DFT results

Formula, Symmetry, System, Theory, Remark, Result, experiment
cubic Al1 C4 Li1 N4, P-43m, -, PET-OMAD-S+D3(BJ) (machine-learned potential), -, average volume per atom 20.4 Å3/atom, -
SrY4Se5, R-3m, +0.75% shear strain between [0001] and [1-100], MVS, -, electronic DOS in a window of about ±0.2 eV centered on the Fermi energy 0.369 states/eV per atom, -
trigonal In3 Pd2, P-3m1, ε_biax = +2.4% in the (0001) plane, TASK, -, electronic DOS in a window of about ±0.2 eV centered on the Fermi energy 0.271 states/eV per atom, -
tetragonal Ge1 H8, I-4m2, P = 1 GPa, rev-vdW-DF2, -, average electron effective mass 1.23 m_e, -
C14H14N4Se4, P-1, -, DFT-LDA, doubtful: it includes the strain energy of another functional's geometry, ΔEf 0.06 eV per atom, -
gahnite (ZnAl2O4), -, -, GLLB-SC, -, average electron effective mass 0.40 m_e, -
Ge5Si5C2, Cm, +0.8% uniaxial strain along [010], GFN1-xTB (tight binding), -, electronic DOS in a window of about ±0.4 eV centered on the Fermi energy 0.159 states/eV per atom, -
NbCo2, P63/mmc, -3% biaxial strain in the (10-10) plane, r2SCAN meta-GGA, -, electronic DOS in a window of about ±0.4 eV centered on the Fermi energy 1.147 states/eV per atom; spin polarization near EF -16.26 %; maximum atom-resolved spin moment 1.804 μ_B, -
Cd3ZnSeTe3, P3m1, -, HSE06 hybrid DFT, -, theoretical smallest direct gap 1.264 eV; median photon energy of the optical transitions 5.057 eV, -
Fe4Si3Ge5, C2, -, MACE-MPA-0 (machine-learned potential), -, ΔEf -0.04 eV per atom, -
tetragonal Pd4 Rh1 Zn5, P4/mmm, -, vdW-DF2, -, theoretical band gap 0.00 eV, -
orthorhombic Br5 Cr1 Ti1, Immm, -, DFT (PBEsol), -, frequency of the lowest Γ-point optical mode (negative values denote imaginary frequencies) -71.69 cm-1, -
CoNi5Al, I4mm, -, DFT (PBEsol), -, average volume per atom 10.8 Å3/atom, -
rhombohedral ordered Ga0.2Al0.8P0.8Sb0.2, R3m, -, DFT (PBEsol), -, average volume per atom 22.0 Å3/atom, -
tetragonal Bi2 O1 S2, P4/nmm, ε_biax = -1.5% in the (001) plane, r2SCAN+D3(BJ), -, average volume per atom 21.3 Å3/atom, -
rhombohedral MoB2, -, -, TPSS, doubtful: it includes the strain energy of another functional's geometry, ΔEf -0.46 eV per atom, MoB2 (phase not stated): formation enthalpy -23 kcal/mol (298 K)
tetragonal Ag3 Co1 Ni12, P4/mmm, -, DFT (PBEsol), -, average volume per atom 11.5 Å3/atom, -
Mg2PN3, Cmc21, "+2.4% uniaxial strain along [010], other dimensions held", AM05, -, theoretical smallest direct gap 4.374 eV, -
Sn3Pb3S2Te4, Pm, +1% uniaxial strain along [100], HSE03, -, theoretical smallest direct gap 0.240 eV, -
monoclinic Cd5 Hg1 S3 Se2 Te1, Cm, -, HSE06 hybrid DFT, -, theoretical band gap 1.09 eV, -
orthorhombic Bi1 Se2, Ibam, -, r2SCAN meta-GGA, -, electronic DOS in a window of about ±0.4 eV centered on the Fermi energy 0.231 states/eV per atom, -
tetragonal Ir8 Ni1, I4/mmm, -, GFN1-xTB (tight binding), -, GH 69.36 GPa; polycrystalline Young's modulus (Hill) 182.8 GPa; c11 285.9 GPa; c12 109.7 GPa; c13 109.2 GPa; c33 272.7 GPa, -
tetragonal Cu1 Fe1 Pt6, P4/mmm, -, BLYP, -, total magnetic moment per atom 0.52 Bohr magnetons per atom, "Cu1 Fe1 Pt6 (alloy, Pm-3m): saturation moment per atom 0.5125 μB (5 K, SQUID magnetization at 5 T)"
trigonal Pt2 Tl3, P-3m1, -, PET-OMat-S (machine-learned potential), -, K0 78 GPa, -